Computed values

crystal & symmetry & case & functional & remark & result & experiment \\
\hline
Sc2Se & I4/mmm & constrained to the Sc2Te lattice & r²SCAN & - & mean distance to the nearest neighbour 2.936 Å; mean distance from the Se site to its 9 nearest neighbours 2.990 Å & - \\
ScO2 & C2/m & +3% [100] uniaxial strain & r²SCAN & - & volume 10.6 Å³ per atom & - \\
KNa2P & Fm-3m & - & r²SCAN & - & Poisson's ratio (Hill average) 0.236; longitudinal speed of sound in a polycrystal 4.900 km/s; transverse speed of sound in a polycrystal 2.880 km/s; elastic Debye temperature 333.9 K & - \\
Cu4MnSe4 & I-42m & at 16 GPa & HSE & - & magnetic moment 0.37 μB per atom & - \\
MgCdZnTe2Se & C2 & - & r²SCAN & - & mean distance from Se to its 4 nearest neighbours 2.570 Å; mean distance from Te to its 4 nearest neighbours 2.764 Å & - \\
Ca2In3GaTe8 & Pm & - & DFT-LDA & - & calculated smallest direct gap 0.949 eV & - \\
eta-AuSn4 & Ccce & -1.5% [100] uniaxial strain & HSE & - & volume 25.3 Å³ per atom & unstrained AuSn4 (Aea2): volume 24.84 Å³/atom (diffraction) \\
A15 Nb3Rh & - & +0.75% isotropic strain within the (001) plane & GGA-PBEsol & without LO-TO splitting & highest zone-center phonon 283 cm⁻¹ & - \\
Zr2VAl3 & R-3m & - & HSE & - & density of states within about 0.2 eV of the Fermi level 0.415 states/eV per atom; spin polarisation near the Fermi level 12.65 %; largest spin moment on one atom 2.015 μB & - \\
BaAg2Cl8 & I422 & - & MS0 & - & volume 29.8 Å³ per atom & - \\
MgCd4Hg3Se8 & P3m1 & - & GGA-PBEsol & without LO-TO splitting & highest zone-center phonon 276 cm⁻¹ & - \\
SrPdH4 & Immm & +4.5% [001]/[100] shear strain & GGA-PBEsol & - & calculated smallest direct gap 1.988 eV & - \\